Simulation summary

We ran DFT-PBEsol on C54-titanium disilicide and found that its formation energy is -0.67 eV/atom. Experimentally, it has a formation enthalpy of -160 kJ/mol (mass spectrometry).

We ran Boltzmann equation in r²SCAN+U on tetragonal manganese orthotitanate (Mn2TiO4) (No. 95) and found that its wave-like tunneling fraction of the lattice thermal conductivity at room temperature from the Boltzmann transport equation with r2SCAN+U is 9.68 % and its mean fractional linewidth ⟨Γ/ω⟩ at room temperature from the r2SCAN+U phonon Boltzmann equation is 3.10 %.

We ran r²SCAN+U on monoclinic FeMgGe2O6 (No. 15) (temperature: 300) (remark: without scattering by spins) and found that its r2SCAN+U Boltzmann-transport lattice thermal conductivity κ_l along the highest-κ direction at room temperature is 12.45 W/m-K, its average lattice thermal conductivity of the isotopically pure crystal at room temperature (BTE, r2SCAN+U) is 8.97 W/m-K, its κ_ph,a (300 K, r2SCAN+U BTE) is 7.31 W/m-K, its b-axis lattice thermal conductivity κ_l at room temperature from Boltzmann transport theory at the r²SCAN+U level is 7.25 W/m-K and its κ_ph ∥ c (300 K, BTE, r2SCAN with Hubbard U) is 11.09 W/m-K.

When Cu3Al (Pmmn) is calculated with r²SCAN, from the optical spectrum, the free-carrier plasma frequency ω_p is 8.14 eV.

We ran DFT-r2SCAN on orthorhombic OsCo (No. 51) and found that its net spin moment is 0.00 μB per atom.

When hexagonal Al4ZnSr3 (No. 186) is calculated with DFT-r2SCAN, the formation energy is -0.28 eV/atom.

We ran DFT-HSE06 on monoclinic MoZrO5 (No. 15) and found that its ε(0) is 28.1.

We ran r²SCAN+rVV10 on the (10-2) facet of monoclinic Bi3SbSe6 (No. 11) and found that its specific surface energy is 0.24 J/m^2.